DFT results

LDA run on monoclinic ZrO2 in P21/c, (010) surface, 10.5 Å film finished: electron affinity = 1.4 eV; vs measured: ZrO2 (phase not stated): electron affinity = 2.5 eV
GGA-PBE run on HfSiO₄ in P2₁/c finished: formation energy = -2.9 eV per atom; vs measured: HfSiO4 (I41/amd): formation enthalpy = -2050 kJ/mol, or -3.542 eV/atom (powder, 298 K, drop solution calorimetry)